{"compound": "LiVOS", "space_group": "#156", "method": "LDA", "remark": "doubtful", "DOS near E_F (about ±0.2 eV) [states/eV per atom]": 0.291}
{"compound": "Ba3ZrTi2O9", "space_group": "#38", "system": "under biaxial strain of +1% in the (100) plane", "method": "WC", "effective mass of electrons [mₑ]": 0.81}
{"compound": "BaFCl", "space_group": "F-43m", "method": "AM05", "cell volume per atom [Å3/atom]": 26.8, "observed": "BaFCl (P4/nmm): volume 23.25 Å³/atom (diffraction)"}
{"compound": "ZrWSi2", "space_group": "#47", "system": "P = 3 GPa", "method": "r²SCAN", "maximum first-shell bond length around silicon [Å]": 3.015, "relative volume change [%]": -1.774}
{"compound": "In3Al5N8", "space_group": "#156", "system": "+3% [0001] uniaxial strain", "method": "GGA-PBEsol", "unit-cell parameter a [Å]": 3.237, "cell length c [Å]": 21.97, "density [g/cm3]": 4.924, "avg. NN distance r_NN [Å]": 1.960, "min. In–1NN distance [Å]": 2.091, "maximum first-shell bond length around indium [Å]": 2.222}
{"compound": "BaSi", "space_group": "Cmcm", "method": "r²SCAN", "density [g/cm3]": 4.344, "avg. NN distance r_NN [Å]": 2.957, "unit-cell parameter a [Å]": 5.069, "b-axis lattice constant [Å]": 12.02, "cell length c [Å]": 4.150, "mean bond length between the Ba site and its 7 nearest neighbours [Å]": 3.465, "observed": "density 4.433 g/cm³ (X-ray), a = 5.028, b = 11.929, c = 4.131 Å (diffraction, on the paper's own axes)"}
{"compound": "tetragonal Ba2CoSi2O7", "system": "[110]–[001] shear strain: +1.5%", "method": "GGA-PBEsol", "remark": "doubtful", "computed energy band gap [eV]": 0.53}
{"compound": "TaWCo6", "space_group": "#123", "system": "under biaxial strain of -1.2% in the (001) plane", "method": "EAM (force field)", "cell volume per atom [Å3/atom]": 12.3}